DFT results

Pb₂BrClF₂ (P4/nmm) by G₀W₀@r2SCAN -> calculated Eg^G₀W₀ 4.68 eV
WLu₂O₆ (P2/c), (100) surface plane by r2SCAN -> specific surface energy 1.26 J/m²
Co₆TmSi₄ (P6̄m2) by r2SCAN -> formation enthalpy -0.53 eV atom⁻¹
W₂Y₂O₉ (P2₁/c) by r2SCAN -> bulk modulus K 138 GPa
Li2TeCl6 (P-31m) by r2SCAN+rVV10 -> shear modulus μ 18 GPa, elastic modulus 45 GPa
ZnCa₂Ba (P4mm) by r2SCAN -> mean formation energy of a set of vacancies 0.81 eV
ZrScGe₄ (Amm2) by r2SCAN -> calculated density 6.45 g/cm³, energy relative to competing phases -1 meV per atom, energy of cohesion 4.82 eV atom⁻¹, electronic density of states at the Fermi level N(EF) 0.27 per eV per atom
CoNiSi4 (R-3m), (0001) surface, no spin by r2SCAN -> specific surface energy 1.50 J/m²
silver aluminium telluride (I4̄2d) by an optimally tuned hybrid with spin-orbit coupling -> calculated band gap 2.34 eV [measured: band gap 2.3 eV]
TiHfN₂ (R3̄m) by r2SCAN -> formation enthalpy -1.91 eV atom⁻¹
BiYTe₃ (P2₁/m) by G0W0 with spin-orbit coupling -> calculated band gap 1.24 eV
Nb₂₁S₈ (I4/m), (100) surface plane by r2SCAN -> specific surface energy 1.83 J/m²